GeS2Sb2Te2 [Imm2] / PBE / cell volume per atom 31.5 Å³ per atom
SnGe2Si3N8 [C2], -2% biaxial strain in the (001) plane / PBEsol / cell volume per atom 10.7 Å³ per atom
Cu3Sn [P6_3/mmc] / PBEsol / cell volume per atom 13.8 Å³ per atom [lab value: Cu3Sn (Cmcm): volume = 14.29 Å³/atom (293 K, diffraction)]
AuCoNbY [Amm2], external pressure of 6 GPa / PET-MAD-S 1.6 (machine-learned potential) / cell volume per atom 17.8 Å³ per atom
Cs6OBr4 [R-3c] / r2SCAN / cell volume per atom 43.6 Å³ per atom
willemite-II N4Si3 / SCAN / cell volume per atom 9.5 Å³ per atom [lab value: N4Si3 (P63/m): volume = 10.39 Å³/atom (150 K, diffraction)]
stishovite (O2Si) [P4_2/mnm] / r2SCAN / cell volume per atom 7.8 Å³ per atom [lab value: volume = 7.77 Å³/atom (diffraction)]
ordered W0.5Mo0.5S1.5Te0.5 [P3m1] / PBE+D3(BJ) / cell volume per atom 18.8 Å³ per atom
IrNi6PtSi8 [Pm], biaxially strained by -1.2% in the (001) plane / PET-OMat-S (machine-learned potential) / cell volume per atom 12.8 Å³ per atom
AlO6Sn2Ta [P4/mmm] / PBEsol / cell volume per atom 12.0 Å³ per atom
antifluorite Li2S [Fm-3m], biaxially strained by +2.4% in the (110) plane / PBE / cell volume per atom 16.0 Å³ per atom [lab value: unstrained Li2S (Fm-3m): volume = 15.62 Å³/atom (diffraction)]
NbMoSe2Te2 [P-6m2], +2% biaxial strain in the (0001) plane / rev-vdW-DF2 / cell volume per atom 24.1 Å³ per atom
ordered Ge0.5Si2.5N4 [Pm] / r2SCAN / cell volume per atom 10.7 Å³ per atom
ordered Sn0.25Si0.75 [R-3m] / MACE-MPA-0 (machine-learned potential) / cell volume per atom 23.8 Å³ per atom
ordered Ga0.5Al0.5N [R-3m], biaxially strained by +1% in the (0001) plane / PBEsol / cell volume per atom 9.0 Å³ per atom
GePbSn2 [P3m1] / SevenNet-0 (machine-learned potential) / cell volume per atom 35.2 Å³ per atom